Computed values

Substitutional Mg on the Ga site (MgGa) (site 4 of 5) in Ga$_5$N$_2$P$_2$As (R3m, no. 160) (6.67% Mg) was studied in PBE, where its lattice constant a equals 3.641 Å, its lattice constant c equals 46.01 Å, its mean distance from the doped site to its nearest neighbour equals 1.984 Å and its change in volume per atom equals -0.240 %.
Substitutional C on the N site in Ca3AuN (Pm-3m) (with 14.3% carbon) was studied in PBEsol, where its lattice constant a equals 4.788 Å, its mean distance from the doped site to its 6 nearest neighbours equals 2.442 Å and its change in volume per atom equals 1.464 %.
Substitutional P on the C site (PC) (site 4 of 5) in SnSi$_4$C$_5$ (P3m1, no. 156) (1 in 15) was studied in PBE, where its lattice constant a equals 3.235 Å, its lattice constant c equals 13.32 Å, its mean distance from the doped site to its 3 nearest neighbours equals 2.233 Å and its change in volume per atom equals 3.981 %.
Within PBEsol, substitutional S on the C site (SC) in Zr$_3$CN (R3c, no. 161) (12.5% S) is found to have a lattice constant a of 5.691 Å, a lattice constant c of 15.88 Å, a mean distance from the doped site to its 6 nearest neighbours of 2.455 Å and a change in volume per atom of 1.710 %.
Within r2SCAN, WMoC (P2$_1$2$_1$2, no. 18) is found to have a lattice constant a of 4.723 Å, a lattice constant b of 5.206 Å and a lattice constant c of 6.064 Å.
half-Heusler titanium nickel tin was studied in PBEsol, where its lattice constant a equals 5.869 Å. As measured, it has a = 5.93 Å (half-Heusler, MgAgAs type).
Ge$_5$Si$_2$C$_5$ (Pm, no. 6) was studied in r2SCAN, where its lattice constant a equals 5.849 Å, its lattice constant b equals 3.309 Å, its lattice constant c equals 8.177 Å, its density equals 5.030 g/cm³, its mean distance to the nearest neighbour equals 1.891 Å and its β of the conventional cell equals 90.76 °.
Substitutional Cr on the W site (CrW) in tungstenite (tungsten disulfide) (P6$_3$/mmc, no. 194) (1 in 8) was studied in rVV10 (remark: doubtful), where its lattice constant a equals 3.201 Å, its lattice constant c equals 12.43 Å, its mean distance from the doped site to its 6 nearest neighbours equals 2.365 Å and its change in volume per atom equals -1.183 %.
Within PBEsol, substitutional Ga on the As site (GaAs) in Ni$_2$Zn$_2$SbAs (P4mm, no. 99) (1 in 4) is found to have a lattice constant a of 3.550 Å, a lattice constant c of 6.920 Å, a mean distance from the doped site to its 5 nearest neighbours of 2.658 Å and a change in volume per atom of -0.368 %.
Within PBEsol, Hf$_2$GaSb$_3$ (P$\bar{4}$m2, no. 115) is found to have a lattice constant a of 3.880 Å and a lattice constant c of 8.583 Å. In experiments on it, a = 3.898, c = 8.627 Å (X-ray powder diffraction).
Fe substituting for Cr in TiCrC2 (R-3m) (1 in 7) was studied in PBEsol, where its lattice constant a equals 2.940 Å, its lattice constant c equals 14.31 Å, its mean distance from the doped site to its 6 nearest neighbours equals 2.023 Å and its change in volume per atom equals -0.039 %.
Within PBE, substitutional In on the Sn site (InSn) in CaSnF$_6$ (R$\bar{3}$, no. 148) (1 in 4) is found to have a lattice constant a of 5.963 Å, a lattice constant c of 14.93 Å, a mean distance from the doped site to its 6 nearest neighbours of 2.094 Å and a change in volume per atom of 3.190 %.
Substitutional Mg on the Zn site (MgZn) (12-fold site) in SrZn$_{13}$ (Fm$\bar{3}$c, no. 226) (1 in 26) was studied in PBEsol, where its lattice constant a equals 12.10 Å, its mean distance from the doped site to its 12 nearest neighbours equals 2.673 Å and its change in volume per atom equals 1.609 %.
NbMoSSe$_3$ (P3m1, no. 156) was studied in rev-vdW-DF2, where its lattice constant a equals 3.338 Å and its lattice constant c equals 12.73 Å.
Within rev-vdW-DF2, C (R-3m) is found to have a lattice constant a of 2.465 Å, a lattice constant c of 20.55 Å, a density of 2.213 g/cm³, a mean distance to the nearest neighbour of 1.423 Å and a mean spacing of the layers of 3.424 Å. In the lab, C (hexagonal diamond (lonsdaleite, 2H), P63/mmc) shows a density of 3.52 g/cm³ (theoretical density from lattice constants).
Within PBEsol, MgZnO$_2$ (P$\bar{4}$m2, no. 115) is found to have a lattice constant a of 3.248 Å and a lattice constant c of 4.482 Å.
Within PBEsol, substitutional N on the O site (NO) (next to 3 Al and 1 Mg) in MgZnAl$_4$O$_8$ (F$\bar{4}$3m, no. 216) (12.5% N) is found to have a lattice constant a of 8.150 Å, a mean distance from the doped site to its 4 nearest neighbours of 1.955 Å and a change in volume per atom of 1.821 %.
scandium aluminate (R3c, no. 161) was studied in PBEsol, where its lattice constant a equals 5.067 Å and its lattice constant c equals 13.17 Å.
Within PBE, Mg3ZnO4 (C2/m) is found to have a lattice constant a of 10.01 Å, a lattice constant b of 3.022 Å, a lattice constant c of 5.228 Å and a β of the conventional cell of 100.1 °.
Within PBEsol, α-germanium telluride (R3m, no. 160) (under -1.6% of biaxial strain in the (0001) plane) is found to have a lattice constant a of 4.096 Å and a lattice constant c of 10.58 Å. Experimentally, unstrained GeTe (rhombohedral distorted rocksalt, R3m) has a = 4.165, c = 10.67 Å (309 K, hexagonal setting, neutron powder diffraction).
An atomically thin sheet of Cr$_2$SOBr$_2$ was studied in PBEsol, where its lattice constant a equals 3.348 Å, its lattice constant b equals 4.408 Å, its mean distance to the nearest neighbour equals 2.268 Å, its height between the outermost atoms equals 5.452 Å, its mean distance from S to its 4 nearest neighbours equals 2.248 Å and its mean distance from O to its 4 nearest neighbours equals 2.178 Å.
Within PBE, substitutional I (ITe) in tellurium (P3$_1$21, no. 152) (1 in 27) is found to have a lattice constant a of 4.620 Å, a lattice constant c of 5.834 Å, a mean distance from the doped site to its 2 nearest neighbours of 3.210 Å and a change in volume per atom of 0.855 %.
Within PBEsol, Nb$_3$CN$_2$ (P$\bar{6}$m2, no. 187) is found to have a lattice constant a of 2.964 Å and a lattice constant c of 8.540 Å.
Hf$_2$ZrCN (R3m, no. 160) was studied in r2SCAN, where its lattice constant a equals 3.274 Å, its lattice constant c equals 23.78 Å, its density equals 10.70 g/cm³, its mean distance to the nearest neighbour equals 2.235 Å and its shortest distance between two atoms equals 2.183 Å.
C14 Laves phase TiFe2 (P63/mmc) was studied in LDA, where its lattice constant a equals 4.587 Å, its lattice constant c equals 7.553 Å, its density equals 7.701 g/cm³, its mean distance to the nearest neighbour equals 2.399 Å and its shortest distance between two atoms equals 2.233 Å. Experimentally, it has a = 4.76 Å (hP12).
vanadium dioxide(B) was studied in PBE, where its lattice constant a equals 12.00 Å, its lattice constant b equals 3.712 Å, its lattice constant c equals 6.436 Å, its density equals 4.019 g/cm³, its mean distance to the nearest neighbour equals 1.811 Å and its β of the conventional cell equals 107.0 °. As measured, it has a = 12.03, b = 3.69, c = 6.42 Å (powder, on the paper's own axes) and a density of 4.05 g/cm³ (VO2(B)).
Within r2SCAN, substitutional Te on the P site (TeP) in GaAl$_2$PAs$_2$ (Cm, no. 8) (16.7% Te) is found to have a lattice constant a of 13.25 Å, a lattice constant b of 3.985 Å, a lattice constant c of 5.622 Å, a mean distance from the doped site to its 4 nearest neighbours of 2.675 Å and a change in volume per atom of 1.802 %.
Within PBE, aluminum niobate (Cmmm, no. 65) is found to have a lattice constant a of 6.434 Å, a lattice constant b of 6.592 Å, a lattice constant c of 2.994 Å, a density of 4.809 g/cm³, a mean distance to the nearest neighbour of 1.962 Å and a shortest distance between two atoms of 1.943 Å.
Within r2SCAN, an atomically thin sheet of Nb$_2$W$_2$MoS$_{10}$ is found to have a lattice constant a of 3.263 Å, a lattice constant b of 14.23 Å and a height between the outermost atoms of 3.116 Å.
Within PBE, ScAlN$_2$ (P4/mmm, no. 123) is found to have a lattice constant a of 3.061 Å, a lattice constant c of 4.348 Å, a density of 4.075 g/cm³, a mean distance to the nearest neighbour of 2.164 Å and a shortest distance between two atoms of 2.164 Å.
Within PBE, substitutional Cl on the S site (ClS) in Li$_5$CuO$_2$S (P4/mmm, no. 123) (1 in 4) is found to have a lattice constant a of 3.876 Å, a lattice constant c of 7.605 Å, a mean distance from the doped site to its 12 nearest neighbours of 2.771 Å and a change in volume per atom of 0.182 %.
Within PBEsol, In substituting for Ag in Ti2Ag (I4/mmm) (1 in 9) is found to have a lattice constant a of 2.858 Å, a lattice constant c of 12.26 Å, a mean distance from the doped site to its 12 nearest neighbours of 2.918 Å and a change in volume per atom of 0.919 %.